Si3GeO8 (No. 47) / r2SCAN / a-axis lattice constant: 2.724 Å / cell length b: 5.989 Å / unit-cell edge length c: 6.017 Å / ρ: 4.819 g/cm3 / average nearest-neighbour interatomic distance: 1.781 Å / shortest center-to-vertex distance in the O coordination polyhedron: 1.764 Å
TiSi (No. 65), ε_[001] = -1.6%, uniaxial / PBE / a-axis lattice constant: 3.663 Å / cell length b: 4.265 Å / unit-cell edge length c: 3.742 Å / ρ: 4.315 g/cm3 / average nearest-neighbour interatomic distance: 2.618 Å / shortest center-to-vertex distance in the Ti coordination polyhedron: 2.618 Å; vs expt.: unstrained TiSi (yeite, FeB type, Pnma): density = 4.24 g/cm³ (single crystal, calculated from EBSD cell and empirical formula)
Al2AsSb (No. 115), -1% biaxial strain parallel to (001) / PBE / a-axis lattice constant: 4.190 Å / unit-cell edge length c: 6.036 Å / ρ: 3.928 g/cm3 / average nearest-neighbour interatomic distance: 2.550 Å / shortest center-to-vertex distance in the As coordination polyhedron: 2.517 Å / distance from As to its farthest first-shell neighbor: 2.517 Å
GaBNP (No. 156) / r²SCAN+rVV10 / a-axis lattice constant: 2.574 Å / unit-cell edge length c: 9.191 Å / ρ: 3.951 g/cm3 / average nearest-neighbour interatomic distance: 2.030 Å
Ga2AlBAs4 (No. 6) / PBE / a-axis lattice constant: 5.566 Å / cell length b: 3.880 Å / unit-cell edge length c: 7.813 Å / ρ: 4.693 g/cm3 / average nearest-neighbour interatomic distance: 2.299 Å / conventional unit cell angle β: 90.11 deg
Sr2CuO2Br (No. 166) / PBEsol / a-axis lattice constant: 4.015 Å / unit-cell edge length c: 28.15 Å / ρ: 4.445 g/cm3 / average nearest-neighbour interatomic distance: 2.239 Å; vs expt.: a = 4.024, c = 28.511 Å (diffraction)
HgSnAsBi (R3m), at 4 GPa / PBE / a-axis lattice constant: 4.426 Å / unit-cell edge length c: 22.82 Å / ρ: 7.762 g/cm3 / average nearest-neighbour interatomic distance: 2.685 Å / shortest center-to-vertex distance in the Sn coordination polyhedron: 2.723 Å / distance from Sn to its farthest first-shell neighbor: 2.875 Å
Ti2TaWCo8 (No. 160), +1% biaxial strain parallel to (0001) / PBE / a-axis lattice constant: 4.748 Å / unit-cell edge length c: 22.89 Å / ρ: 10.39 g/cm3 / average nearest-neighbour interatomic distance: 2.466 Å / shortest center-to-vertex distance in the Ta coordination polyhedron: 2.730 Å / distance from Ta to its farthest first-shell neighbor: 2.942 Å